Computed values

Calculations on TaVWCrAgAl (P4mm) with r2SCAN meta-GGA yield a volume of 15.7 Å^3/atom.

Calculations on ScAl4Bi4 (Pm) with r²SCAN+rVV10 yield a volume of 24.9 Å^3/atom.

Calculations on LiBeTiF₇ (P2₁3) with r²SCAN+U yield a volume of 14.4 Å^3/atom.

With DFT (PBEsol), we obtain for FeB-type TiSi (Pnma) a volume of 14.5 Å^3/atom.

Calculations on Re₂BrCl₇ (P2/c) with r²SCAN+rVV10 yield a volume of 24.4 Å^3/atom.

With r²SCAN+U, we obtain for FrFe₂Cl₇ (P2/c) a volume of 27.9 Å^3/atom.

Calculations on K₃TaSe₅ (P2₁) with rev-vdW-DF2 yield a volume of 27.8 Å^3/atom.

Calculations on Ta₂B₂C (P-6m2) with r2SCAN meta-GGA yield a volume of 10.0 Å^3/atom.

With r²SCAN+rVV10, we obtain for Sc₂SnSiSe₆ (C2/c) a volume of 27.0 Å^3/atom.

Calculations on Mg₃Ga₂N₄ (P4₂/n) with r2SCAN meta-GGA yield a volume of 12.4 Å^3/atom.

Calculations on CsBeVS₃ (C2/m) with r2SCAN meta-GGA yield a volume of 21.7 Å^3/atom.

Calculations on Ni2TeS (P1) with r²SCAN+rVV10 yield a volume of 17.0 Å^3/atom.

Calculations on ScRu₃Au (Pbcm) with r2SCAN meta-GGA yield a volume of 15.6 Å^3/atom.

With r2SCAN meta-GGA, we obtain for InZr₂SiN₅ (Pbcn) a volume of 12.6 Å^3/atom.

With r2SCAN meta-GGA, we obtain for AlNb₃O₆ (P1) a volume of 12.1 Å^3/atom.

Calculations on Ag₃B₂ (P-1) with r2SCAN meta-GGA yield a volume of 13.4 Å^3/atom.

Calculations on Li2FeSiO4 (P21/c) with r²SCAN+U yield a volume of 10.4 Å^3/atom. When Li2FeSiO4 (Pmn21) is measured, the volume is 10.44 Å³/atom (diffraction).

Calculations on RbAgFeF₆ (Cccm) with r²SCAN+U yield a volume of 16.2 Å^3/atom.

With r2SCAN meta-GGA, we obtain for Sc48AgZn7Ga8C16 (Fm-3m) a volume of 18.0 Å^3/atom.

With r²SCAN+rVV10, we obtain for PtSi2As4 (P-3) a volume of 21.2 Å^3/atom.

With r2SCAN meta-GGA, we obtain for Li₂Ti₂VN₅ (P-1) a volume of 9.1 Å^3/atom.

With r2SCAN meta-GGA, we obtain for Li₃WO₄(OH) (P1) a volume of 9.4 Å^3/atom.

Calculations on Ge₅Se₄S (Pnma) with r²SCAN+rVV10 yield a volume of 23.2 Å^3/atom.

With r²SCAN+D4, we obtain for FeV₃S₄Cl₄ (Cc) a volume of 20.0 Å^3/atom.